Q: What does PBEsol give for CoIr2MoSi3V2 in Amm2?
A: The formation energy from the elements is -0.58 eV/atom.

Task: estimate the PBEsol result for Ca2IrSm in Cmcm.
Answer: formation energy from the elements -0.29 eV/atom

In the lab, CaO6V2 (C2/m) shows a formation enthalpy of -2335.5 kJ/mol, or -2.6895 eV/atom (298 K).
Q: What does HSE06 give for CaO6V2 in P-31m?
A: The formation energy from the elements is -2.60 eV/atom.

Task: estimate the PET-OMat-S (machine-learned potential) result for PtSeTa2Te5 in Cm (remark: doubtful: it includes the strain energy of another functional's geometry).
Answer: formation energy from the elements -0.37 eV/atom

Task: estimate the LDA result for Al6Co5 in Immm (remark: doubtful: it includes the strain energy of another functional's geometry).
Answer: formation energy from the elements -0.62 eV/atom

Task: estimate the r2SCAN result for Au2Ga2Mg2Zr in R-3m.
Answer: formation energy from the elements -0.53 eV/atom

Q: What does HSE06 give for LaCu2As2 in P-3m1 (remark: doubtful: it includes the strain energy of another functional's geometry)?
A: The formation energy from the elements is -0.72 eV/atom.

Task: estimate the MACE-MPA-0 (machine-learned potential) result for AlCaCuS3 in Cmcm.
Answer: formation energy from the elements -1.10 eV/atom

Q: What does PET-OMAD-S (machine-learned potential) give for Re3S4Se2 in P3m1 (remark: doubtful: it includes the strain energy of another functional's geometry)?
A: The formation energy from the elements is -0.24 eV/atom.

Task: estimate the BEEF-vdW result for Ag8In in I4/mmm.
Answer: formation energy from the elements -0.01 eV/atom

Q: What does PET-OMat-S (machine-learned potential) give for Al3Cu7 in Cm?
A: The formation energy from the elements is -0.12 eV/atom.

Task: estimate the rev-vdW-DF2 result for ordered SnS1.2Te0.8 in P3m1.
Answer: formation energy from the elements -0.27 eV/atom

Task: estimate the PET-MAD-S 1.6 (machine-learned potential) result for La2Mg5Si3 in P4mm.
Answer: formation energy from the elements -0.44 eV/atom

Q: What does r2SCAN give for BaMgAgGa2 in F222?
A: The formation energy from the elements is -0.34 eV/atom.

Task: estimate the r2SCAN result for Al3CoNb2 in R-3m.
Answer: formation energy from the elements -0.47 eV/atom

Q: What does r2SCAN give for Ta2InSe2S2 in Cc (Cc order with 57% unlike pairs)?
A: The formation energy from the elements is -0.97 eV/atom.

Task: estimate the PBEsol result for Hg4P3Rb in R-3m.
Answer: formation energy from the elements 0.03 eV/atom

Task: estimate the OFR2 result for GeLaRu2 in Cmcm (remark: doubtful: it includes the strain energy of another functional's geometry).
Answer: formation energy from the elements -0.46 eV/atom

Q: What does r2SCAN give for Sn3Ti4V in I4/mmm?
A: The formation energy from the elements is -0.24 eV/atom.

When Ga3Ta5 (I4/mcm) is measured, the formation enthalpy is -0.2933 eV/atom (powder, direct synthesis calorimetry at 1373 K).
Task: estimate the SG4 result for Ga3Ta5 in I4/mcm (remark: doubtful: it includes the strain energy of another functional's geometry).
Answer: formation energy from the elements -0.32 eV/atom

Task: estimate the PBEsol result for Ag6CaSn2 in P4/mmm.
Answer: formation energy from the elements -0.15 eV/atom

Task: estimate the r2SCAN result for SrAu4Sb4 in I4/m.
Answer: formation energy from the elements -0.30 eV/atom

Task: estimate the MS0 result for Hf2Pt3Ru3 in Pmmm (remark: doubtful: it includes the strain energy of another functional's geometry).
Answer: formation energy from the elements -0.79 eV/atom

Task: estimate the MACE-MPA-0 (machine-learned potential) result for Mn4CoIr7 in C2 (remark: not the ground state).
Answer: formation energy from the elements -0.12 eV/atom